{"compound": "rock-salt YbTe", "system": "(001) slab, 9.3 Å slab", "method": "r²SCAN+D4", "remark": "4f levels left out", "electron affinity (EA) [eV]": 2.88}
{"compound": "ordered LiMg0.5Zn0.25Cd0.25Ag2", "space_group": "P2/m", "method": "DFT (r2SCAN)", "remark": "doubtful: it includes the strain energy of another functional's geometry", "excess enthalpy over a mechanical mixture of R-3m Li2MgAg4Cd and R-3m Li2MgAg4Zn [meV per atom]": -0.190}
{"compound": "MoPI", "space_group": "P63mc", "method": "DFT-LDA", "density of states within about 0.4 eV of the Fermi energy [states/eV per atom]": 0.281, "VRH shear modulus G [GPa]": 54.24, "polycrystalline Young's modulus (Hill) [GPa]": 130.6, "second-order elastic constant C11 [GPa]": 179.3, "second-order elastic constant C12 [GPa]": 44.13, "second-order elastic constant C13 [GPa]": 20.08}
{"compound": "As1 Cu3 Se4", "space_group": "I-42m", "system": "substitutional silicon impurity at the arsenic site (Si_As), sublattice concentration 1/4", "method": "DFT (PBEsol)", "density of states within about 0.4 eV of the Fermi energy [states/eV per atom]": 0.451}
{"compound": "Co2 Si2 Ti1 V1", "space_group": "Pmn2_1", "method": "MACE-MPA-0 (machine-learned potential)", "formation energy [eV atom⁻¹]": -0.73}
{"compound": "ordered LiTa0.5Nb0.5O3", "space_group": "R3", "system": "substitutional palladium impurity at the lithium site (Pd_Li) (site 2 of 2), sublattice concentration 1/8", "method": "DFT (PBE)", "theoretical largest gap near E_F [eV]": 0.846, "theoretical ε(lowest unoccupied) − ε(highest occupied) [eV]": 0.000}
{"compound": "ordered Mg0.125Cd0.375Zn0.5O", "space_group": "P3m1", "method": "DFT (PBEsol)", "density ρ [g/cm3]": 5.818, "average distance from each atom to its closest neighbor [angstrom]": 2.001, "unit cell dimension a [angstrom]": 6.727, "lattice parameter c [angstrom]": 5.470, "average distance between Cd and its 4 nearest neighbours [angstrom]": 2.169, "average distance between Mg and its 4 nearest neighbours [angstrom]": 1.959}
{"compound": "CoPd", "space_group": "R-3m", "system": "(11-20) surface, 8.0 Å film", "method": "DFT (PBE)", "average distance from each atom to its closest neighbor [angstrom]": 2.511, "distance between the top and bottom atomic planes of the slab [angstrom]": 6.851, "smallest interatomic separation [angstrom]": 2.389}
{"compound": "α-quartz SiO2", "space_group": "P3_221", "experimental value": "volume 12.58 Å³/atom (diffraction)", "method": "non-SCC DFTB (tight binding)", "mean atomic volume [Å³/atom]": 12.3}
{"compound": "C2 Si1 W1", "space_group": "P3m1", "method": "revTPSS", "density of states within about 0.4 eV of the Fermi energy [states/eV per atom]": 0.336}
{"compound": "LuAl3N4", "space_group": "P3m1", "system": "Cd substituting for Al (site 3 of 3), 16.7% Cd", "method": "DFT (PBEsol)", "remark": "doubtful: the moment doesn't fit the electron count, so bands are partly filled on this k-mesh", "net spin magnetization integrated over the cell [Bohr magnetons]": 0.802, "maximum atom-resolved spin moment [Bohr magnetons]": 0.471}
{"compound": "Ge1 Pd1 Pt1 Si1", "space_group": "Pmn2_1", "system": "(100) slab, 7.1 Å slab", "method": "PW91", "remark": "doubtful: it includes the strain energy of another functional's geometry", "specific surface energy [J/m2]": 1.24}
{"compound": "cubic AlP", "method": "PW91", "m_h* (harmonic average over directions) [m₀]": 0.341, "maximum zone-centre vibrational frequency of the computational cell [1/cm]": 428.1}
{"compound": "Pb2SnSeTe2", "space_group": "P-3m1", "system": "(10-10) surface, 11.8 Å film", "method": "DFT (PBE)", "IP [eV]": 4.42}
{"compound": "Hf2Au", "space_group": "I4/mmm", "system": "(001) surface, 17.6 Å film", "method": "DFT-LDA", "theoretical bandgap energy [eV]": 0.00}
{"compound": "LaYGa2O6", "space_group": "R32", "method": "DFT (PBE)", "remark": "doubtful: the cell and its end members may not have kept one structure", "excess enthalpy over a mechanical mixture of R-3c LaGaO3 and R-3c YGaO3 [meV per atom]": 9.274}